DFT results

When ZrS (P4/nmm) is measured, the volume is 19.88 Å³/atom (diffraction). According to DFT-r2SCAN, WC-type zirconium monosulfide has a cell volume per atom of 17.9 Å³ per atom.

According to DFT-PBEsol, ordered Mo0.25W0.75 (Fm-3m, No. 225) (using the TaW3 cell parameters) has a calculated band gap E_g of 0.00 eV.

According to r²SCAN+rVV10, Ti2ZnSn (Pmmm, No. 47) has a calculated band gap E_g of 0.00 eV.

At the DFT (LDA) level, L12 NbRu3 (under 7.5 GPa) shows a cell volume per atom of 13.8 Å³ per atom.

According to PBE+D3(BJ), RbGeBrI2 (Cm, No. 8) has a directionally averaged hole effective mass (harmonic mean) of 0.126 m_0.

At the DFT-PBE level, Li2CoMn3O8 (R-3m, No. 166) (uniaxial [11-20] strain of +2%) shows a mean ε_trans of -0.550 %.

At the rev-vdW-DF2 level, ZnSnSe2 (P-6m2, No. 187) (using the ZnSnS2 cell parameters) shows a mean NN distance of 2.519 Å and a mean first-shell distance ⟨R⟩ for the Se site of 2.557 Å.

At the GFN1-xTB (tight binding) level, ordered Si0.5Ge0.5 (P6_3mc, No. 186) (biaxially strained by -3% in the (0001) plane) shows a lowest zone-center optical phonon frequency (negative if imaginary) of 43.93 cm⁻¹.

Experiment gives ZrO2 (P42/nmc) a band gap of 5.8 eV (tetragonal). At the DFT-HSE06 level, ZrO2 (P42/nmc) shows a calculated band gap E_g of 5.73 eV.

According to DFT-PBEsol, delta-TiH2 (Fm-3m) (+2.4% uniaxial strain along [111], other dimensions held) (remark: without LO-TO splitting) has an ω_max(Γ) of 1301 cm⁻¹.

According to DFT-PBE, ordered Ge0.25Si0.75 (P-4m2, No. 115) (ε_biax = +3.6% in the (100) plane, all other strains zero) has a lowest zone-center optical phonon frequency (negative if imaginary) of 132.7 cm⁻¹.

According to DFT-r2SCAN, ordered Sn0.5Si0.5O2 (Pc, No. 7) (biaxially strained by +1.5% in the (001) plane) has a conduction-band effective mass of 0.58 m_0.

At the DFT-PBE level, Nb3W4Mo (Cmm2) (-2% biaxial strain in the (001) plane) shows a longest W bond length in the first coordination shell of 3.240 Å and a strain along the (001) plane normal of 2.037 %.

According to DFT-r2SCAN, MnGeCl6 (R3, No. 146) (remark: doubtful: it includes the strain energy of another functional's geometry) has a formation energy per atom of -1.17 eV atom⁻¹.

At the DFT-PBE level, LiPtF6 (R-3, No. 148) shows a cell volume per atom of 13.2 Å³ per atom.

At the DFT-r2SCAN level, Al3As2Sb (P3m1, No. 156) (biaxially strained by +1% in the (10-10) plane) shows a cell volume per atom of 25.3 Å³ per atom.

In the lab, unstrained Pt2Si (tetragonal, I4/mmm) shows a = 3.933, c = 5.91 Å. In the lab, unstrained Pt2Si (α, ZrH2 type, I4/mmm) shows a density of 15.196 g/cm³ (at 34 at.% Si, X-ray density). At the DFT-PBE level, alpha-diplatinum silicide (biaxially strained by +1.6% in the (110) plane) shows a lattice constant a of 3.984 Å, a unit-cell edge length c of 6.116 Å, a density of 14.31 g cm⁻³, a mean NN distance of 2.511 Å, a shortest Si nearest-neighbour distance of 2.511 Å and a longest Si bond length in the first coordination shell of 2.511 Å.

At the DFT-PBEsol level, Zn2SnSiO6 (R3) (remark: doubtful) shows a directionally averaged hole effective mass (harmonic mean) of 2.211 m_0.

At the PET-OMat-S (machine-learned potential) level, SmLaSb2Te2 (P4mm, No. 99) (biaxially strained by -0.75% in the (100) plane) shows a cell volume per atom of 30.2 Å³ per atom.

At the PW91 level, ordered PbZr0.5Ti0.5O3 (P4/mmm, No. 123) (remark: doubtful: it includes the strain energy of another functional's geometry) shows a formation energy per atom of -2.46 eV atom⁻¹.

At the DFT-PBEsol level, CoPt2Fe (R-3m, No. 166) (remark: doubtful) shows an electronic DOS in a window of about ±0.2 eV centered on the Fermi energy of 0.948 states/eV per atom, an average electron speed at the Fermi level of 3.649 10⁵ m/s, a spin polarization near E_F of -60.39 % and a maximum atom-resolved spin moment of 2.823 Bohr magnetons.

According to DFT-PBEsol, Ni2ZnSi (Fm-3m, No. 225) has an elastic constant C44 of 94.78 GPa and a polycrystalline Poisson's ratio ν (Hill average) of 0.385.

According to DFT-PBEsol, Nb2Mo4IrPt (Pm) (-0.8% uniaxial strain along [010]) has an electronic DOS in a window of about ±0.2 eV centered on the Fermi energy of 1.105 states/eV per atom.

Experiment gives unstrained BaZr0.5Ti0.5O3 (alloy, Pm-3m) a band gap of 3.3 eV (diffuse reflectance). According to HSEsol, ordered BaZr0.5Ti0.5O3 (P4/mmm, No. 123) (uniaxial [110] strain of -2%) has a calculated band gap E_g of 3.69 eV.